Calculated properties

| Formula | Symmetry | System | Theory | Remark | Result | measured |
|---|---|---|---|---|---|---|
| Ag1 Cu1 In2 S1 Se3 | P1 | - | rev-vdW-DF2 | doubtful: it includes the strain energy of another functional's geometry | formation energy -0.41 eV per atom | - |
| γ-TiCu | P4/nmm | +3% biaxial strain in the (110) plane | DFT (LDA) | - | computed band gap 0.00 eV | - |
| Mg1 S1 Se1 Zn1 | P1 | -2.4% biaxial strain in the (001) plane | DFT (r2SCAN) | - | static dielectric constant 9.0 | - |
| Ca2GeTe2F2 | P-4m2 | - | hybrid DFT (HSE06) | - | density 4.474 g/cm³; mean distance to the nearest neighbour 2.594 Å; lattice constant a 4.065 Å; lattice constant c 10.02 Å; mean distance from the Ca site to its 4 nearest neighbours 2.383 Å | - |
| Ga3BP3As | Amm2 | on the lattice of Ga3BP3Sb | DFT (PBEsol) | doubtful | static dielectric constant 14.0 | - |
| P2 S3 Sb2 | R-3m | - | r2SCAN+D3(BJ) | - | lowest optical phonon at the zone centre (negative if imaginary) -132.0 cm⁻¹ | - |
| S | C2221 | - | r2SCAN+D3(BJ) | - | volume 25.0 Å³ per atom | S (Fddd): volume = 25.78 Å³/atom (diffraction) |
| Ge1 N2 Zn1 | R-3m | on the lattice of ZnSiN2 | hybrid DFT (HSE06) | - | computed band gap 2.86 eV | unstrained Ge1 N2 Zn1 (orthorhombic, Pna21): band gap = 3.3 eV |
| Cd3 S2 Te4 Zn3 | Cm | +1.5% biaxial strain in the (001) plane, other dimensions held | hybrid DFT (HSE06) | - | computed smallest direct gap 1.026 eV; energy relative to the unstrained cell 4.322 meV/atom; mean in-plane stress, positive in tension 1.552 GPa | - |
| Cd1 N2 Si1 | R-3m | on the lattice of CdCN2 | WC | - | density of states within about 0.2 eV of the Fermi level 0.172 states/eV per atom; mean Fermi velocity 3.029 10⁵ m/s | - |
| Co1 Mn1 Zn4 | P4/mmm | -1% uniaxial strain along [100] | DFT (PBEsol) | - | computed band gap 0.00 eV | - |
| TaHfMoRh | P4mm | - | WC | - | density of states within about 0.2 eV of the Fermi level 0.539 states/eV per atom | - |
| Li1 Rb1 Te1 | F-43m | - | DFT (PBEsol) | - | computed band gap 2.13 eV | - |
| Ni1 O4 Sr3 | R-3c | - | rigid-ion Morse (force field) | - | shear modulus (Hill average) 35.52 GPa; Young's modulus (Hill average) 91.72 GPa; elastic constant C11 128.1 GPa; elastic constant C12 51.43 GPa; elastic constant C13 43.21 GPa; elastic constant C33 126.6 GPa | - |
| Al1 Er1 O3 | R-3c | - | rigid-ion Morse (force field) | without LO-TO splitting | highest zone-center phonon frequency 907 cm⁻¹ | - |
| ordered PtTe1.5S0.5 | P-3m1 | - | r2SCAN+D3(BJ) | doubtful: the cell and its end members may not have kept one structure | energy of mixing from PtS2 and PtTe2 in the P-3m1 structure 55.79 meV/atom | - |
| GaAl2Sb3 | P3m1 | - | hybrid DFT (HSE06) | - | computed band gap 1.27 eV | - |
| Hf2 N2 Ti1 | R3m | on the lattice of Hf2ZrN2 | DFT (PBEsol) | - | resistivity at 300 K 151.3 μΩ cm | - |
| Cd2GeSiN4 | I-4 | - | hybrid DFT (HSE06) | - | computed band gap 2.53 eV | - |
| Sr4Te3 | R-3m | at 1 GPa | PET-OMat-S+D3(BJ) (machine-learned potential) | without LO-TO splitting | highest zone-center phonon frequency 155 cm⁻¹ | - |
| As2 Mo1 | C2/m | - | DFT (LDA) | - | volume 16.3 Å³ per atom | As2 Mo1 (C2): volume = 16.77 Å³/atom (diffraction) |
| Br1 I3 In2 K1 Na1 | Pm | - | PET-OMAD-S (machine-learned potential) | - | formation energy -1.03 eV per atom | - |
| B6 P5 Sb1 | P31m | - | DFT (r2SCAN) | - | hole mass (harmonic mean over directions) 0.352 m_e; highest zone-centre vibration of the computed cell 828.0 cm⁻¹; energy of mixing from BP and BSb in the P63mc structure 51.12 meV/atom | - |
| Ag1 Br6 Fr2 Lu1 | Fm-3m | -0.75% uniaxial strain along [110] | r2SCAN+D3(BJ)-ATM | without LO-TO splitting | highest zone-center phonon frequency 189 cm⁻¹ | - |
| Mg2SnSiN4 | I-42m | - | PET-OMat-S+D3(BJ) (machine-learned potential) | - | volume 12.1 Å³ per atom | - |
| AgAlGeS4 | I-4 | - | WC | - | volume 21.4 Å³ per atom | - |
| Ba1 F6 S1 | C2 | - | WC | - | mean electron effective mass 2.42 electron masses | - |
| Sc4S3O5 | Cm | - | hybrid DFT (HSE06) | doubtful: it includes the strain energy of another functional's geometry | formation energy -2.54 eV per atom | - |
| Cu1 La2 Li1 O2 S2 | P-4m2 | +0.8% biaxial strain in the (100) plane | DFT (PBEsol) | - | lowest optical phonon at the zone centre (negative if imaginary) 69.16 cm⁻¹; mean electronic relative permittivity 6.529; long-wavelength refractive index (mean over directions) 2.555 | - |
| Al4 Cu2 Ir1 Ru1 | Cmm2 | - | DFT (PBEsol) | - | formation energy -0.59 eV per atom | - |
| Ag1 In1 Se1 Sn1 Te3 | P1 | - | PET-OMAD-S (machine-learned potential) | - | volume 31.6 Å³ per atom | - |
| In4S2Te3Se | P1 | -2% biaxial strain in the (010) plane | hybrid DFT (HSE06) | - | longest distance from Te to its first shell of neighbours 2.844 Å; strain normal to the (010) plane 1.611 % | - |